Compound & Symmetry & System & Functional & Remark & Electron effective mass [m_e] & measured \\
\hline
MgSn3Cd2O6 & P4mm & at 1.5 GPa & optB88-vdW & - & 1.33 & - \\
SnZn3O4 & P3m1 & - & PBE & doubtful: the gap is so narrow that the bands may be inverted & 0.52 & - \\
Ge5Si11 & Pm & +1% biaxial strain in the (001) plane & PBEsol & - & 0.27 & - \\
hexagonal diamond Si & - & - & PBE & - & 0.28 & Si (phase not stated): electron mass = 0.19 m_e (smallest effective mass) \\
GeSiS4 & I-4 & +3.6% uniaxial strain along [110], other dimensions held & WC & - & 0.71 & - \\
Hg6Si2O7 & C2/m & +0.5% uniaxial strain along [010] & PBE & - & 0.46 & - \\
antifluorite Li2Se & - & - & PBEsol & - & 0.37 & - \\
InGaAlN3 & Cm & +3% biaxial strain in the (001) plane & PBEsol & - & 0.14 & - \\
SiGe2N4 & P2_1/m & +3% biaxial strain in the (010) plane, other dimensions held & PBEsol & - & 0.30 & - \\
Cd3MgSe3Te & P3m1 & - & GLLB-SC & - & 0.13 & - \\
BaPbZr2O6 & Pmm2 & +1% uniaxial strain along [001] & PBE & - & 0.62 & - \\
Hf2Zr3O10 & I4/mmm & +3.6% biaxial strain in the (001) plane & PBEsol & - & 0.78 & - \\
Ge5SiN8 & I-4 & -2.4% biaxial strain in the (001) plane & LDA & - & 0.29 & - \\
Na2Ba2H3F3 & P-4m2 & at 3 GPa & PBEsol & - & 1.00 & - \\
Cu2InAlTe4 & I-4 & +2.4% uniaxial strain along [110] & optB88-vdW & - & 0.05 & - \\
WMo3S6Se2 & Cm & at 3 GPa & GFN1-xTB (tight binding) & doubtful: it relaxed to a cell whose proportions differ from the given one's by over 8% & 0.99 & - \\
hexagonal Y2O2S & P-3m1 & +1% biaxial strain in the (11-20) plane & LDA & - & 0.67 & - \\
BiSbSe3 & - & two-dimensional crystal, +2.4% biaxial strain in its plane & r2SCAN & - & 0.12 & - \\
YSnSbS4 & - & sheet, on the lattice of ScSnSbS4 & PBEsol & doubtful: differences from other cells or methods may come from unequal k-meshes, smearings or other settings & 0.66 & - \\
Mg2Cd2SSeTe2 & Pmm2 & - & PBE & - & 0.14 & - \\
GaB3N2P2 & Pmm2 & - & LDA & - & 0.46 & - \\
beta-BiI & C2/m & +1.5% uniaxial strain along [100] & PBE+D3(BJ) & - & 0.16 & BiI (C2/m): electron mass = 0.15 m_e (2.6e+18 carriers per cm³, in the basal plane, Shubnikov-de Haas cyclotron mass) \\
Sr3SnTi2O9 & P-3m1 & - & optB86b-vdW & - & 1.16 & - \\
MgZnSe2 & P3m1 & - & PBE & - & 0.14 & - \\
HfZr2GeO8 & Pmm2 & - & PBE & - & 0.36 & - \\
As2S3 & P-1 & -2.25% uniaxial strain along [100], other dimensions held & PBE+D3(BJ) & - & 0.62 & - \\
Ba2InTaO6 & P4/mmm & - & r2SCAN & doubtful & 0.48 & - \\
CdZnTe2 & P3m1 & -3% uniaxial strain along [11-20] & PBE & - & 0.06 & - \\
Ba2LaNbO6 & C2/m & -1% biaxial strain in the (001) plane & RPBE & - & 0.78 & - \\
WMo3O8 & P-6m2 & - & LDA & - & 0.64 & - \\
Pb3HfZr2O9 & P3m1 & -1.5% biaxial strain in the (0001) plane & LAK & - & 0.37 & - \\
Ba3HfSn2O9 & Cmmm & - & r2SCAN & - & 0.32 & - \\